Simulation summary

1. Hf2ZrGa3Al6 [Fmmm]: HSE cell volume per atom 17 Å3/atom
2. AlIrLiZr [F4̄3m]: mBEEF cell volume per atom 15 Å3/atom
3. InGaPAs [P3m1]: r²SCAN cell volume per atom 24 Å3/atom
4. BrF₃PdRb₂ [Amm2]: GGA-PBEsol cell volume per atom 22 Å3/atom
5. AlMg₆Pd₂ [P3̄m1]: GGA-PBEsol cell volume per atom 18 Å3/atom
6. AlAuPd₂ [P4/mmm]: LDA cell volume per atom 14 Å3/atom
7. ordered GaAlSb₁.₅P₃.₅ [Imm2]: HSE cell volume per atom 24 Å3/atom
8. Ba₃CaFe₂O₉ [P3̄m1]: GGA-PBEsol (remark: not the ground state) cell volume per atom 13 Å3/atom
9. ZrCu5Sb [P4/mmm]: AM05 cell volume per atom 16 Å3/atom
10. AlCNbTi [P3̄m1]: GGA-PBEsol cell volume per atom 14 Å3/atom
11. Pt₃Ti [I4/mmm]: r²SCAN cell volume per atom 15 Å3/atom; vs observed: Pt3Ti (P-3m1): volume = 14.61 Å³/atom (diffraction)
12. Ba₂BiCaNa₃P₂ [Amm2]: PET-MAD-S 1.6 (machine-learned potential) cell volume per atom 29 Å3/atom